Calculated properties

GeNSn2 (space group P63/mmc, No. 194)
functional: MACE-MPA-0 (machine-learned potential)
bulk modulus: 59 GPa

CdZnSe2 (space group P3m1)
functional: LDA
volume: 24 Å³ per atom

hexagonal CrSi2, -1.5% isotropic strain within the (0001) plane
functional: WC
computed band gap: 0.4 eV
measured: unstrained CrSi2 (P6222): band gap = 0.3 eV (300 K)

EuHg2 (space group P6/mmm)
functional: GGA-PBEsol
bulk modulus: 47 GPa

ordered CaGe2Se1.5S1.5 (space group P2/m, No. 10)
functional: HSE06
computed smallest direct gap: 1.225 eV
hole mass (harmonic mean over directions): 0.230 m_e

scheelite-type BaWO4 (space group I41/a), -3.6% uniaxial strain along [001]
functional: mBEEF
volume: 17 Å³ per atom

ζ-MnZn13
functional: GGA-PBEsol
density: 7.694 g/cm³
mean distance to the nearest neighbour: 2.528 Å
lattice constant a: 10.51 Å
lattice constant b: 7.520 Å
lattice constant c: 5.034 Å
β of the conventional cell: 101.0 °
measured: a = 13.483, b = 7.663, c = 5.134 Å (on the paper's own axes)

FeMn2Nb (space group P4/mmm, No. 123)
functional: rVV10
formation energy: 0.1 eV per atom